Compound; Symmetry; System; Functional; Remark; Result; measured
cerium bismuth oxide (Ce2BiO2); I4/mmm, no. 139; +3% biaxial strain parallel to (100), zero out-of-plane strain; GGA-PBEsol; -; net magnetic moment 0.25 μB/atom; -
Ti-Al compound Ti3Al5; Pmmm, no. 47; +3% biaxial strain parallel to (010), zero out-of-plane strain; GGA-PBEsol; -; "mean distance to the nearest neighbour 2.806 Å; shortest distance from Al to its first shell of neighbours 2.789 Å; longest distance from Al to its first shell of neighbours 2.975 Å"; -
GeSnO4; F-43m; -; MACE-MPA-0 (machine-learned potential); -; volume 25.5 Å³/atom; -
PbZrO3; Amm2; -; LDA; -; calculated band gap 2.56 eV; -
Al2PAs; R3m; -; GFN1-xTB (tight binding); without LO-TO splitting; highest zone-center phonon frequency 393 cm-1; -
ordered ZnS0.5Se0.5; P3m1, no. 156; -; LDA; -; lowest optical phonon at the zone centre (negative if imaginary) 54.43 cm⁻¹; -
ScHS2; Cmc2_1, no. 36; -; LDA; doubtful: it includes the strain energy of another functional's geometry; formation energy -1.39 eV/atom; -
lithium lutetium chloride (Li2LuCl5); I4/m, no. 87; uniaxial strain ∥ [110]: -1.5%; WC; doubtful; hole mass (harmonic mean over directions) 1.259 m_e; -
rutile GeO2; P4_2/mnm, no. 136; under biaxial strain of +0.5% in the (001) plane; PBEsol+D3(BJ); -; "energy relative to the unstrained cell 0.470 meV/atom; mean in-plane stress, positive in tension 1.943 GPa"; -
PdPt3Ge2Si2; Pm, no. 6; uniaxial strain ∥ [001]: +0.8%; r²SCAN; -; volume 15.8 Å³/atom; -
ordered Sc0.5Ga0.5N; R-3m, no. 166; at the lattice parameters of ScAlN2; HSEsol; -; calculated smallest direct gap 2.283 eV; -
scandium vanadium silicide (ScVSi2); Pmc2_1, no. 26; uniaxial strain ∥ [001]: +4.5%; PET-MAD-S 1.6 (machine-learned potential); -; "energy relative to the unstrained cell 13.02 meV/atom; uniaxial stress, positive in tension 6.406 GPa"; -
Sc2SeTe2; -; sheet, in-plane uniaxial ε = +2.4%, ⊥ shortest lattice translation, other dimensions kept constant; GGA-PBE; -; ionization energy 5.42 eV; -
cubic FeBiO3; -; -; revPBE; -; "density of states within about 0.2 eV of the Fermi level 0.489 states/eV per atom; spin polarisation near the Fermi level -57.66 %; largest spin moment on one atom 2.557 μB"; FeBiO3 (rhombohedrally distorted perovskite, R3c): ordered moment 4.11 μB (single crystal, for Fe)
zinc blende CuI; -; -; GGA-PBE; -; volume 28.1 Å³/atom; volume 29.08 Å³/atom (diffraction)
SiC; P63/mmc; -; r2SCAN+D3(BJ); -; volume 8.2 Å³/atom; SiC (24-layer polytype, R3m): volume 10.37 Å³/atom (diffraction)
Al8NAs4Sb3; P3m1, no. 156; at the lattice parameters of Ga8NAs4Sb3; GGA-PBEsol; -; "mean distance to the nearest neighbour 2.407 Å; mean distance from the Al site to its first shell of neighbours 2.472 Å"; -
Ti2NI; P-6m2, no. 187; -; MS2; -; "density of states within about 0.2 eV of the Fermi level 0.743 states/eV per atom; mean Fermi velocity 2.403 10⁵ m/s"; -
NbGe2; I4/mmm; started as Immm; GGA-PBE; -; "density of states at the Fermi level 0.312 states/eV per atom; mean Fermi velocity 7.110 10⁵ m/s; energy relative to the Fddd structure 32.23 meV/atom"; -
La2CrFeO6; Fm-3m; -; GGA-PBE; not the ground state; net magnetic moment 0.75 μB/atom; -
MgCd2Se3; I-4m2; -; GGA-PBE; -; formation energy -0.83 eV/atom; -
PdCuCo4; P4/mmm; -; vdW-DF; -; "density of states within about 0.2 eV of the Fermi level 1.470 states/eV per atom; spin polarisation near the Fermi level -79.46 %; largest spin moment on one atom 1.847 μB"; -
Mo3AlC2; P63/mmc; -2.4% biaxial strain in the (0001) plane; GGA-PBEsol; -; volume 11.9 Å³/atom; -
scandium niobium selenide (ScNbSe4); P-6m2, no. 187; under biaxial strain of +1.2% in the (0001) plane; PBE+D3(BJ); -; "lattice constant a 3.497 Å; lattice constant c 12.71 Å; density 5.597 g/cm³; mean distance to the nearest neighbour 2.651 Å; shortest distance from Sc to its first shell of neighbours 2.689 Å; longest distance from Sc to its first shell of neighbours 2.689 Å"; -
ordered Si0.5Ge0.5; R-3m, no. 166; under biaxial strain of -2% in the (0001) plane; GFN1-xTB (tight binding); -; volume 22.4 Å³/atom; -
Hg3S2Te; I4/mmm, no. 139; -; LDA; -; lowest optical phonon at the zone centre (negative if imaginary) 26.71 cm⁻¹; -
gallium aluminum arsenide (GaAl2As3); P3m1, no. 156; -; HSE06@PBE; -; calculated smallest direct gap 1.903 eV; -
tungsten titanium germanide (WTiGe2); Pmm2, no. 25; -; r²SCAN; -; volume 15.7 Å³/atom; -
Zn6B2C3O3; Pmm2; at 6 GPa; GGA-PBE; -; "longest distance from C to its first shell of neighbours 2.198 Å; change in volume -5.848 %"; -
CaHfCo5Ni5; Cmm2; -; PET-OMat-S (machine-learned potential); -; volume 13.2 Å³/atom; -
AlGa2N2As; P3m1, no. 156; -; MACE-MPA-0 (machine-learned potential); -; lowest optical phonon at the zone centre (negative if imaginary) 43.10 cm⁻¹; -
Cu4Zn4AsP3; P-43m; -; SevenNet-0 (machine-learned potential); -; lowest optical phonon at the zone centre (negative if imaginary) -26.84 cm⁻¹; -